Simulation summary

## CaCdBe6S8 [P-42m]
MACE-MPA-0 (machine-learned potential) results
remark: without LO-TO splitting
highest optical phonon frequency at Γ: 557 1/cm

## W4S7Se [P3m1]
GLLB-SC results
theoretical band gap: 1.2 eV

## Ni6BSi2 [#189]
PBEsol results
average volume per atom: 10 Å³/atom
experiment: volume 10.38 Å³/atom (diffraction)

## Ag2CuSn [#6]
MS2 results
electronic density of states near the Fermi level (within about 0.4 eV): 0.254 states/eV per atom

## Pb3ZrTi2O9 [#25]
r2SCAN results
unit-cell parameter a: 3.979 Å
cell parameter along the b axis: 11.83 Å
unit cell dimension c: 4.321 Å
mass per unit volume: 7.777 g/cc
mean distance to the closest neighbouring atom: 2.024 Å

## wurtzite GaN [P63mc]
PBE results
average volume per atom: 12 Å³/atom
experiment: volume 11.52 Å³/atom (diffraction)

## Mg3GaP [#221]
RPBE results
average volume per atom: 24 Å³/atom

## purple plague (gold dialuminide)
RPBE results
formation energy from the elements: -0.4 eV atom⁻¹
experiment: formation enthalpy -30.2 kcal/mol (298 K)

## MgHfTiO5 [Amm2], -3.6% uniaxial strain along [001], other dimensions held
PBEsol results
mean distance to the closest neighbouring atom: 1.927 Å
shortest Hf–neighbor distance in the first coordination shell: 1.939 Å
maximum first-shell Hf–neighbour separation r_max: 2.189 Å

## tetragonal LiYO2
PBEsol results
theoretical direct band gap: 4.355 eV

## InGaAlN3 [#156]
PET-OMat-S (machine-learned potential) results
average volume per atom: 13 Å³/atom

## LaCu2 [P6/mmm], at 1 GPa
PBE results
remark: without LO-TO splitting
highest optical phonon frequency at Γ: 182 1/cm

## Sr3ZrSn2O9 [#65], biaxial ε_∥ = +1%, (010) plane
PBEsol results
theoretical band gap: 2.5 eV

## Li2TaNbS6 [#146]
PBE results
hole effective mass (harmonic mean over directions): 0.734 m0

## Ir3Si [#221]
r2SCAN results
remark: without LO-TO splitting
highest optical phonon frequency at Γ: 210 1/cm

## 4H-elemental silicon
LAK results
theoretical band gap: 1.2 eV
experiment: Si (diamond structure, Fd-3m): band gap 1.12 eV

## FeMn2CSi [#123]
PET-OMat-S (machine-learned potential) results
average volume per atom: 10 Å³/atom

## MnPtGa [#194]
TPSS results
electronic density of states near the Fermi level (within about 0.2 eV): 0.533 states/eV per atom
spin polarization near E_F: -28.69 %
largest single-site spin moment (m_max): 3.291 μ_B

## SnZrN2 [#46]
PBEsol results
electron effective mass m*: 0.41 m0

## Hf4ZrC4O [#160], +1.6% [1-100] uniaxial strain, lateral dimensions fixed
MACE-MPA-0 (machine-learned potential) results
strain-induced change in total energy: 4.762 meV atom⁻¹
σ_uniaxial (tensile > 0): 7.426 GPa

## SrMgHfPbO6 [#25], in the SrMgHfTiO6 lattice
PBE results
theoretical band gap: 2.4 eV

## VPtSi [#216], in the VCoSi lattice
PBEsol results
minimum optical phonon frequency ω_min at the Γ point (imaginary modes negative): 370.5 1/cm

## Rb2AgSbCl6 [#225], biaxial ε_∥ = -2.4%, (111) plane
LDA results
hole effective mass (harmonic mean over directions): 0.308 m0
strain-induced change in total energy: 3.622 meV atom⁻¹
mean in-plane stress σ_∥ (positive = tensile): -0.838 GPa

## C54-titanium disilicide, uniaxially strained by +2.25% along [010]
SevenNet-0 (machine-learned potential) results
average volume per atom: 14 Å³/atom
experiment: unstrained TiSi2 (Fddd): volume 14.14 Å³/atom (diffraction)

## Li2Ag4O3 [#164], external pressure of 8 GPa
PBE results
electronic density of states near the Fermi level (within about 0.2 eV): 0.448 states/eV per atom

## 6H-carborundum [#186]
GFN1-xTB (tight binding) results
average volume per atom: 11 Å³/atom
experiment: volume 10.36 Å³/atom (6-layer polytype, diffraction)

## SnBi2Te4 [#119]
LDA results
formation energy from the elements: -0.1 eV atom⁻¹
experiment: SnBi2Te4 (R-3m): formation enthalpy -170.5 kJ/mol (298 K, EMF)

## Hf5SiN8 [#82]
PBE results
hole effective mass (harmonic mean over directions): 1.426 m0

## SrTiO3 [Amm2], -2% biaxial strain in the (010) plane
PBE results
minimum optical phonon frequency ω_min at the Γ point (imaginary modes negative): 80.87 1/cm
mean high-frequency relative permittivity: 6.021
zero-frequency electronic refractive index (directional average): 2.454
experiment: unstrained SrTiO3 (Pm-3m): electronic permittivity 5.8 (powder, infrared reflectivity fit), refractive index 2.409 (single crystal, at 589 nm)

## BiGaO3 [#140]
PBE results
mass per unit volume: 9.063 g/cc
mean distance to the closest neighbouring atom: 2.088 Å
unit-cell parameter a: 5.487 Å
unit cell dimension c: 7.952 Å
mean distance between the bismuth site and the 4 closest atoms: 2.463 Å

## CoZnSiO4 [#74], biaxial ε_∥ = +1%, (100) plane
PBEsol results
unit-cell parameter a: 5.576 Å
cell parameter along the b axis: 5.817 Å
unit cell dimension c: 8.499 Å
mass per unit volume: 5.214 g/cc
mean distance to the closest neighbouring atom: 1.857 Å
shortest Co–neighbor distance in the first coordination shell: 1.938 Å

## ordered Mg0.2Cd0.8Ag [#123], biaxial ε_∥ = -3%, (110) plane
TPSS results
electronic density of states near the Fermi level (within about 0.2 eV): 0.244 states/eV per atom